| Formula | Symmetry | Case | Theory | Remark | Result | experimental value |
|---|---|---|---|---|---|---|
| alpha-Ti | P6$_{3}$/mmc | - | DFT-PBE | - | D(E) averaged from about 0.4 eV below to about 0.4 eV above E$_{F}$ 1.263 states/eV per atom | - |
| barium chloride (BaCl$_{2}$) | - | slab model of the (10$\bar{1}$0) surface, slab thickness of about 14 Å | PBEsol+SOC | - | electron affinity χ 2.3 eV | - |
| intermetallic InAg | P4/mmm | - | revPBE | - | computed E$_{g}$ 0.0 eV | - |
| magnesium cadmium zinc oxide (Mg$_{2}$CdZnO$_{4}$) | R$\bar{3}$m | neutral vacant cadmium site (VCd), 32-site supercell | DFT-PBEsol | - | mean radial shift ⟨Δr⟩ of the defect's first neighbours (negative if inward) 0.069 angstrom; displacement d$_{max}$ of the most displaced host atom 0.101 angstrom | - |
| α′-Ga$_{2}$S$_{3}$ | Cc | - | DFT-PBEsol | - | a-axis lattice constant 11.15 angstrom; lattice constant b 6.415 angstrom; lattice parameter c 7.035 angstrom; ρ$_{calc}$ 3.629 g/cm^3; mean NN distance 2.268 angstrom; cell angle beta (conventional cell) 121.0 degrees | a = 11.117, b = 6.404, c = 7.03 Å (powder, X-ray diffraction, on the paper's own axes), density = 3.7 g/cm³ |
| Sb | Fm$\bar{3}$m | - | PET-OMat-S (machine-learned potential) | - | C11 46.63 GPa; C12 61.46 GPa; C44 4.58 GPa | - |
| ZrTiN2 | R-3m | (10-10) surface, 5.4 Å film | DFT (LDA) | - | E$_{vac}$ − E$_{F}$ 3.6 eV | - |
| D022 HfAl$_{3}$ | I4/mmm | - | DFT-PBE | - | a-axis lattice constant 3.944 angstrom; lattice parameter c 8.924 angstrom | a = 3.893, c = 8.925 Å (D022) |
| SnGeBr$_{2}$I$_{2}$ | P2/m | ultrathin sheet, 3-layer slab | HSE06@PBE | - | computed E$_{g}$ (direct) 2.508 eV | - |
| iron cobalt silicide (FeCoSi$_{4}$) | R$\bar{3}$m | - | DFT (LDA) | - | D(E) averaged from about 0.4 eV below to about 0.4 eV above E$_{F}$ 0.581 states/eV per atom | - |
| ferroelectric LiTaO3 | R3c | (11-20) surface, 5.1 Å film | DFT-PBE | - | electron affinity χ 2.5 eV | - |
| wurtzite ZnS | P63mc | (11-20) surface, 7.7 Å film | HSE06@PBE | - | electron affinity χ 3.2 eV | ZnS (zincblende, F-43m): electron affinity = 3.9 eV |
| intermetallic TiTaAl$_{6}$ | P4/mmm | substitutional silicon on the aluminum site (SiAl) (next to 8 Al, 2 Ta and 2 Ti), substituted fraction x = 1/24 | DFT-PBEsol | - | ΔE$_{sub}$ -0.1 eV | - |
| Sn7S2Se5 | C2/m | (100) surface, 8.4 Å film | DFT-PBEsol | - | mean NN distance 2.723 angstrom; extent of the slab's atomic coordinates along the surface normal 6.870 angstrom; minimum interatomic distance 2.575 angstrom | - |
| Ni$_{2}$GeSi(010) slab | P2$_{1}$/m | 6.8 Å thick film | MACE-MPA-0 (machine-learned potential) | - | surface energy σ 1.6 J/m2 | - |
| zirconium tungsten ruthenium silicide (Zr$_{3}$WRu$_{2}$Si$_{3}$) | Amm2 | (010) face, 5.9 Å thick film | DFT-PBE | - | D(E) averaged from about 0.2 eV below to about 0.2 eV above E$_{F}$ 0.938 states/eV per atom | - |
| MgZn3O4 | Amm2 | (010) surface, 11.7 Å film | PET-OMAD-S (machine-learned potential) | - | surface energy σ 2.8 J/m2 | - |
| indium gallium aluminum nitride (InGaAlN$_{3}$) | P3m1 | (11$\bar{2}$0) face, 8.2 Å thick film | PBE+D3 | - | computed E$_{g}$ (direct) 0.915 eV | - |
| gallium selenide (GaSe) | - | neutral vacant gallium site (VGa) in a sheet, 36-atom simulation cell, biaxially strained in-plane by -0.8% | DFT (LDA) | - | E$_{vac}$ − E$_{F}$ 5.8 eV | - |
| GaBNAs | Pmn2$_{1}$ | - | MACE-MPA-0 (machine-learned potential) | - | volume 13 A^3/atom | - |
| WMoS2Se2 | Pm | - | r2SCAN+D3(BJ) | - | volume 19 A^3/atom | - |
| InGa4AlP6 | P1 | neutral Ga vacancy (site 3 of 4), 24-atom cell, from the pure elements | DFT-PBE | doubtful: it includes the strain energy of another functional's geometry | formation energy 4.0 eV | - |
| tungsten molybdenum telluride (WMoTe$_{4}$) | P$\bar{6}$m2 | substitutional aluminum on the molybdenum site (AlMo), substituted fraction x = 1/4 | rev-vdW-DF2 | doubtful: the moment doesn't fit the electron count, so bands are partly filled on this k-mesh | total magnetic moment per cell 0.825 Bohr magnetons; highest spin moment of any atom 0.184 Bohr magnetons | - |
| lonsdaleite Ge(10$\bar{1}$0) slab | - | H-terminated 13.9 Å slab | DFT-PBE | - | ionization energy 4.2 eV | - |